Computed values

Compound & Space group & Case & Theory & Remark & Result & observed \\
\hline
SrTl2Bi & P4/mmm & - & DFT-r2SCAN & - & magnetic moment 0.00 μB per atom & - \\
orthorhombic La$_{2}$Al$_{3}$Ge$_{4}$ & No. 64 & - & DFT-PBEsol & - & full-QHA α$_{V}$/3 at 300 K (PBEsol) 17.1 ppm/°C; PBEsol percentage of the other modes' thermal expansion cancelled at 300 K by phonons that stiffen on expansion 0.0 % & - \\
zuktamrurite (iron diphosphide) & - & - & DFT-PBEsol & without LO-TO splitting & top zone-centre optical mode 495 1/cm & - \\
zircon scandium orthovanadate & - & - & PBEsol, harmonic & - & lowest Γ-point optical phonon frequency (PBEsol, negative if imaginary) 99 1/cm; PBEsol maximum zone-center phonon frequency without the nonanalytic term 923 1/cm; PBEsol-calculated frequency of the lowest-lying cell-doubling phonon (negative for an unstable mode) 79 1/cm; most negative phonon frequency (PBEsol, 0 if no imaginary modes) 0 1/cm; ω$_{max}$ (PBEsol phonons) 969 1/cm; average phonon frequency (PBEsol) 392 1/cm & highest zone-centre phonon 914.2 cm⁻¹ (powder, Raman) \\
trigonal BaMg$_{2}$Sb$_{2}$ & No. 164 & temperature: 600, carriers: holes, doping: 19 & DFT-r2SCAN & - & ε$_{inf}$ specified in the AMSET settings 8.8 & - \\
trigonal Ba$_{2}$Pd$_{4}$Sb$_{2}$Se & No. 164 & - & DFT-r2SCAN & - & magnetic moment 0.00 μB per atom & - \\
orthorhombic La$_{2}$Th & No. 71 & - & DFT-r2SCAN & - & density ρ 8.12 g/cm³; cohesive energy per atom 4.55 eV atom⁻¹; DOS at the Fermi level 1.75 per eV per atom & - \\
tetragonal Li$_{2}$MgIn$_{2}$ & No. 127 & - & the learned potential PET-MAD, at its own relaxed structure and not DFT's & - & MLIP-relaxed volume 20.80 Å³ per atom; ML-potential energy of formation for structures optimised with the same potential -0.228 eV atom⁻¹; energy relative to competing phases from a machine-learning potential at its own optimized geometries 85 meV per atom & - \\
tetragonal ZnInGa$_{3}$ & No. 107 & - & isotropic Eliashberg theory in PBEsol & - & isotropic Migdal–Eliashberg critical temperature 3.7 K & - \\
monoclinic Ba$_{2}$TiOF$_{6}$ & No. 9 & - & DFT-r2SCAN & - & formation energy per atom -3.99 eV atom⁻¹ & - \\
cubic CsTi$_{2}$O$_{3}$F$_{3}$ & No. 216 & - & DFT-HSE06 & - & magnetic moment 0.00 μB per atom & - \\
orthorhombic K$_{2}$NaInP$_{2}$ & No. 72 & - & r2SCAN, of the electrons alone, at long wavelengths & - & birefringence δ 0.374 & - \\